Calculated properties

## YNbO₄ (P2₁), neutral Va_Nb, vs. pure elements, 24 atoms/cell
DFT (PBEsol) results
defect formation energy: 13.84 eV

## wurtzite ZnTe (P63mc), (10-10) surface, 7.5 Å film
DFT (PBE) results
ionization potential (IP): 5.26 eV
measured: ZnTe (phase not stated): ionisation energy 5.76 eV (photothreshold)

## GeSi₂N₄ (Pm), neutral Va_N (site 1 of 8), 28-atom host supercell
DFT (LDA) results
remark: doubtful: the moment doesn't fit the electron count, so bands are partly filled on this k-mesh
M_tot per cell: 0.592 μ_B
largest single-site spin moment (m_max): 0.097 μ_B

## SnPtTe₄ (P2/m), Ga_Sn, 1 in every 4 substituted
optB88-vdW results
remark: doubtful: it includes the strain energy of another functional's geometry
substitution energy E_sub: -0.22 eV

## MgS (P63mc), P substituting for S (site 4 of 4), 1 in 24
DFT (PBE) results
M_tot per cell: 1 μ_B
largest single-site spin moment (m_max): 0.587 μ_B

## Co3Ni2Si10 (R-3m), Au substituting for Ni, 16.7% Au
DFT (r2SCAN) results
density of states within about 0.4 eV of the Fermi energy: 0.203 states/eV per atom

## CoAl₆, (001) thin film, ~13 Å thick
DFT (PBE) results
length of lattice vector a: 2.788 angstrom
b-axis lattice constant: 11.96 angstrom
mean NN distance: 2.596 angstrom
thickness between the outermost atoms: 11.83 angstrom

## Sn₃S₅Se (Cm), As_S (site 5 of 5), x_As = 20%
PBE+D3(BJ) results
length of lattice vector a: 12.67 angstrom
b-axis lattice constant: 3.711 angstrom
cell parameter along the c axis: 8.629 angstrom
avg. dopant–NN distance (3 neighbors): 2.761 angstrom
relative change in volume per atom: -3.386 %

## InGa2As3 (Imm2), (010) surface, 12.5 Å film
SCAN results
electron affinity (EA): 4.11 eV

## zinc-blende SnC (F-43m), (110) surface, 7.1 Å film, hydrogen-capped
DFT (r2SCAN) results
electron affinity (EA): 2.27 eV

## TiSiC₂ (112̄0) (P3m1), 9.7-Å-thick slab
hybrid DFT (HSE06) results
calculated energy gap: 1.72 eV

## zircon-type LuVO₄ (1 1 0), 7.5-Å-thick slab
hybrid DFT (HSE06) results
calculated energy gap: 4.18 eV
measured: bulk LuVO4 (I41/amd): band gap 3.79 eV (normal-incidence reflectance maximum)

## WMo (Cmmm)
PET-MAD-S 1.6 (machine-learned potential) results
ΔHf: 0.00 eV atom⁻¹

## WNbO₄ (0 1 0) (Cmmm), 3.5-Å-thick slab
DFT (PBEsol) results
work function Φ: 5.11 eV

## TaSnS₂ (112̄0) (P6₃/mmc), 8.2-Å-thick slab
MACE-MPA-0 (machine-learned potential) results
surface energy per unit area: 1.00 J m-2

## Mg₆SSe₂Te₃ (Cm)
PET-OMAD-S (machine-learned potential) results
mean atomic volume: 28.8 Å³/atom

## AuCu₃OS (112̄0) (R3m), 9.8-Å-thick slab
DFT (PBE) results
electron affinity (EA): 4.37 eV

## Sc₃NTe₃ (P6̄2m), Si_N, 1 in every 4 substituted
DFT (PBEsol) results
length of lattice vector a: 7.150 angstrom
cell parameter along the c axis: 3.819 angstrom
avg. dopant–NN distance (3 neighbors): 2.673 angstrom
relative change in volume per atom: 1.746 %

## Ba₂ZrSnO₆ (P4/mmm), Lu_Ba, 1 in every 6 substituted
DFT (PBEsol) results
length of lattice vector a: 4.168 angstrom
cell parameter along the c axis: 8.360 angstrom
avg. dopant–NN distance (12 neighbors): 2.828 angstrom
relative change in volume per atom: 1.306 %

## Na₅ReO₆ (C2/m), neutral Va_Na (site 3 of 3), 36-atom host supercell
AM05 results
calculated maximum gap around the Fermi energy: 2.198 eV
calculated energy separation between the highest filled and lowest empty states: 0.000 eV

## epsilon-HfH₂, neutral Va_H, 24-atom host supercell, H-rich regime
PET-OMat-S (machine-learned potential) results
defect formation energy: 0.72 eV

## VWMoSi6 (Fmm2)
DFT (PBE) results
remark: doubtful: the average over energy may be far from the value at the Fermi level itself, and can even change the other way
density of states within about 0.4 eV of the Fermi energy: 0.292 states/eV per atom

## sinoite (Si₂N₂O), (0 1 0) face, 5.5-Å-thick slab
PW91 results
remark: doubtful: it includes the strain energy of another functional's geometry
surface energy per unit area: 2.17 J m-2

## RhPd, (110) thin film, film thickness ~8 Å, {100}-oriented with respect to the parent cubic axes, Pt in place of the outermost Pd
WC results
density of states within about 0.2 eV of the Fermi energy: 1.958 states/eV per atom

## Cr₅Te₅S₃ (Cm)
hybrid DFT (HSE06) results
largest single-site spin moment (m_max): 2.971 μ_B

## Al₂InGaAs₂Sb₂ (Pmm2)
PBE+D3(BJ) results
remark: doubtful: it includes the strain energy of another functional's geometry
enthalpy of mixing ΔH_mix from the Pmm2 end members In₃GaAs₂Sb₂ and Al₃GaAs₂Sb₂: 5.009 meV/atom

## TiWAl₄ (0 1 0) (Amm2), 5.8-Å-thick slab
DFT (PBE) results
density of states within about 0.2 eV of the Fermi energy: 0.822 states/eV per atom

## Be2Cu (Fd-3m), Pd substituting for Cu, 25% Pd
BLYP results
density of states within about 0.4 eV of the Fermi energy: 0.187 states/eV per atom

## chalcopyrite AgAlSe₂ (1 1 0), 8.4-Å-thick slab
PET-OMAD-S (machine-learned potential) results
surface energy per unit area: 0.38 J m-2

## L12 HfAl₃ (1 1 1) (Pm3̄m), 11.7-Å-thick slab
DFT (r2SCAN) results
remark: doubtful: it includes the strain energy of another functional's geometry
surface energy per unit area: 1.09 J m-2

## GaAlNAs (112̄0) (R3m), 7.1-Å-thick slab
DFT (PBEsol) results
electron affinity (EA): 4.15 eV

## WMoS₂Te₂ (Cm)
PET-OMAD-S+D3(BJ) (machine-learned potential) results
shear modulus (VRH average): 38.89 GPa
Hill Young's modulus EH: 97.52 GPa
VRH Poisson's ratio: 0.254